Simulation summary

Task: estimate the PBE result for O6 Si1 Ti2 (P4₂/mnm).
Answer: formation enthalpy -2.8 eV/atom

Task: estimate the r²SCAN+D4 result for As3 O1 P1 S5 (P1).
Answer: net magnetic moment μ 0.0 μB/atom

Q: What does r2SCAN give for WFe4Al2Si (P4/mmm)?
A: The volume per atom is 11 A^3/atom.

Task: estimate the r²SCAN+rVV10 result for Ag4 Cl1 O4 V1 (I4̄).
Answer: volume per atom 16 A^3/atom

Experiment gives CsBiF6 (R-3) a volume of 18.78 Å³/atom (diffraction).
Q: What does HSE06 give for caesium hexafluorobismuthate (R3̄)?
A: The volume per atom is 21 A^3/atom.

Q: What does HSE06 give for MgHfO3 (R-3)?
A: The formation enthalpy is -3.2 eV/atom.

Task: estimate the r²SCAN+D4 result for Cl3 H3 I1 P1 (P1).
Answer: volume per atom 21 A^3/atom

Q: What does r²SCAN+rVV10 give for TaO2I (Cmcm)?
A: The net magnetic moment μ is 0.0 μB/atom.

Task: estimate the r2SCAN result for F3 K1 Li2 (Cmc2₁).
Answer: net magnetic moment μ 0.0 μB/atom

Q: What does r2SCAN give for Cu1 Nb9 (R3̄m)?
A: The formation enthalpy is 0.1 eV/atom.

Q: What does r2SCAN give for Cu2 Li2 S4 Th1 (R3̄m)?
A: The net magnetic moment μ is 0.0 μB/atom.

Task: estimate the r2SCAN result for Ag1 Mo1 S4 Ti1 (Imma) (no spin).
Answer: volume per atom 19 A^3/atom

Q: What does HSE06 give for Ra7Sr3(O2)10 (Pmmm)?
A: The volume per atom is 17 A^3/atom.

Task: estimate the HSE06 result for silver tetrafluoroaurate (P4/mbm).
Answer: calculated minimum direct energy gap 2.94 eV

Task: estimate the r²SCAN+U result for Li2VO(PO4) (C2/c).
Answer: formation enthalpy -2.5 eV/atom

Task: estimate the HSE06 result for lithium strontium germanate (Ama2).
Answer: net magnetic moment μ 0.0 μB/atom